r²SCAN+rVV10 predicts that a (001) slab of Ge1 Y1 Zr1 (space group P4/nmm) has a work function of 2.86 eV.
DFT (r2SCAN) gives the (105) surface of ZrCo2Si2 (space group I4/mmm) (no spin) a work function of 4.14 eV.
r²SCANh predicts that B2 Co1 Cu2 O6 (space group P2_1/c) has a calculated least direct gap of 2.16 eV, a density of 4.65 g/cm³ and an energy above competing phases of 45 meV/atom.
DFT (r2SCAN) gives CeCu2Zn3 (space group P6/mmm) a volume of 16.4 Å³ per atom. In experiments on it, the volume is 16.45 Å³/atom (diffraction).